Q: What does GGA-PBEsol give for discandium trisulfide (Sc2S3) (space group R-3, #148)?
A: The cell volume per atom is 21.1 Å³/atom.

Task: estimate the r²SCAN result for As3 Cs1 Mg1 Zn3 (space group Pmm2, #25).
Answer: cell volume per atom 24.1 Å³/atom

Q: What does GGA-PBEsol give for CsRbHfBr4I2 (space group Cm)?
A: The cell volume per atom is 37.1 Å³/atom.

Task: estimate the HSE result for Hf3InN (space group Pm-3m).
Answer: cell volume per atom 17.7 Å³/atom

Q: What does GGA-PBEsol give for Ca1 Si1 Sr1 (space group P42/mmc, #131)?
A: The cell volume per atom is 32.8 Å³/atom.
Measurements on Ca1 Si1 Sr1 (Pnma) find a volume of 30.63 Å³/atom (diffraction).

Q: What does PET-OMat-S+D3(BJ) (machine-learned potential) give for Li1 Sb1 Se2 (space group R-3m, #166)?
A: The cell volume per atom is 22.1 Å³/atom.

Task: estimate the HSE result for RbKSb2S4 (space group C2) (+1.6% biaxial strain in the (001) plane).
Answer: cell volume per atom 33.1 Å³/atom

Q: What does optB86b-vdW give for Ta4 W1 (space group R-3m, #166)?
A: The cell volume per atom is 17.5 Å³/atom.

Task: estimate the HSE result for At2 Cl2 Cs2 Pb1 (space group I4/mmm, #139) (pressurized to 3 GPa).
Answer: cell volume per atom 39.8 Å³/atom

Task: estimate the BEEF-vdW result for N6 Ta3 Ti1 V2 (space group R32, #155).
Answer: cell volume per atom 10.0 Å³/atom

Q: What does r²SCAN give for Rb5CuSb2 (space group R-3m)?
A: The cell volume per atom is 40.0 Å³/atom.

Task: estimate the PET-OMat-S (machine-learned potential) result for Ge3Pb3C2 (space group Cm).
Answer: cell volume per atom 22.2 Å³/atom